Simulation summary

Formula & Symmetry & Case & observed & Theory & Remark & Result \\
\hline
CdSe₂Te₂Zn₃ & No. 160 & under uniaxial strain of +2.25% in the [11-20] direction & - & r²SCAN+D3(BJ) & - & total energy per atom referenced to zero strain 2.454 meV atom⁻¹; uniaxial normal stress (compression negative) 1.298 GPa \\
NiCu2Sn & P4/mmm & - & - & r2SCAN & - & elastic Debye temperature θ_D 336.0 K \\
Zr2SSeTe2 & Pm & - & - & HSE06+D3(BJ) & - & heat of formation -1.37 eV/atom \\
BaFS₂Y & No. 123 & - & - & PET-MAD-S 1.6+D3(BJ) (machine-learned potential) & without LO-TO splitting & maximum zone-center phonon frequency (no LO-TO splitting) 457 cm-1 \\
F₆GeLiRb & No. 149 & - & - & PBEsol & without LO-TO splitting & maximum zone-center phonon frequency (no LO-TO splitting) 585 cm-1 \\
Hf₃N₄Zr & No. 65 & - & - & PBEsol & - & softest optical mode frequency at q = 0 (negative if unstable) 119.1 cm-1; electron-phonon coupling parameter 0.692; electronic mean free path ℓ at room temperature 5.889 nm \\
AsFe₂LaSb & No. 63 & - & - & PET-OMat-S (machine-learned potential) & - & heat of formation -0.48 eV/atom \\
FeNi₂Te₄ & No. 12 & biaxial ε_∥ = +2%, (001) plane & - & r2SCAN & - & longest Fe bond length in the first coordination shell 2.836 Å; (001) out-of-plane strain -1.331 % \\
SnGe & P-6m2 & - & - & HISS & - & volume 28.1 Å³ per atom \\
Ga7P5As2 & R3m & on the lattice of Al7P5As2 & - & r2SCAN & - & softest optical mode frequency at q = 0 (negative if unstable) 42.83 cm-1; one-third of the trace of the high-frequency dielectric tensor 9.998; n_avg (long-wavelength limit, mean over directions) 3.162 \\
S₃SeSn₂ & No. 2 & - & - & SevenNet-l3i5+D3(BJ) (machine-learned potential) & - & volume 24.1 Å³ per atom \\
CaCdCl₂F₂ & No. 10 & - & - & SevenNet-0+D3(BJ) (machine-learned potential) & - & shear modulus (VRH average) 10.55 GPa; Hill-averaged Young's modulus 28.11 GPa; largest normal-mode wavenumber at the simulation cell's Brillouin-zone center 340.6 cm-1; ΔH_mix relative to CdFCl (R-3m) and CaFCl (R-3m) -10.48 meV atom⁻¹; Poisson's ratio (Hill) 0.332 \\
Cu₂Na₂Te₄Zr & No. 12 & - & - & HSE06 & - & volume 26.0 Å³ per atom \\
V2CGe & R3m & - & - & HSE06 & doubtful: it includes the strain energy of another functional's geometry & heat of formation -0.56 eV/atom \\
CuGaHg₂SSe₃ & No. 1 & - & - & r2SCAN & - & average distance between S and its 4 nearest neighbours 2.442 Å \\
AgInSe₂ & No. 166 & biaxial ε_∥ = +0.75%, (11-20) plane & unstrained AgInSe2 (I-42d): highest zone-centre phonon 219 cm⁻¹ (single crystal, polarised far-infrared reflectivity at room temperature) & MACE-MPA-0 (machine-learned potential) & without LO-TO splitting & maximum zone-center phonon frequency (no LO-TO splitting) 141 cm-1 \\
Ag₂MgSiTe₄ & No. 121 & biaxial ε_∥ = -2%, (100) plane & - & HSE06 & without LO-TO splitting & maximum zone-center phonon frequency (no LO-TO splitting) 364 cm-1 \\
InN₄Sc₂Y & No. 123 & biaxial ε_∥ = -1%, (001) plane & - & MACE-MPA-0 (machine-learned potential) & - & total energy per atom referenced to zero strain 3.131 meV atom⁻¹; average in-plane stress (tensile positive) -4.022 GPa \\
BrC₄IK₂N₄ & No. 12 & - & - & r2SCAN & - & volume 24.5 Å³ per atom \\
BrI₂La & No. 11 & - & - & optB88-vdW & - & calculated minimum direct energy gap 2.218 eV \\
BeBrCl₃Cu₂ & No. 8 & - & - & HSE06 & without LO-TO splitting & maximum zone-center phonon frequency (no LO-TO splitting) 542 cm-1 \\
ScAl4Sb3P2 & P1 & - & - & PET-OMat-S (machine-learned potential) & - & polycrystalline transverse sound velocity 2.454 km/s; elastic Debye temperature θ_D 273.0 K \\
WMoIrAl & Pmmm & - & - & PET-OMat-S (machine-learned potential) & - & heat of formation -0.27 eV/atom \\
AlCu₂InS₂Se₂ & No. 1 & - & - & r2SCAN & without LO-TO splitting & maximum zone-center phonon frequency (no LO-TO splitting) 419 cm-1 \\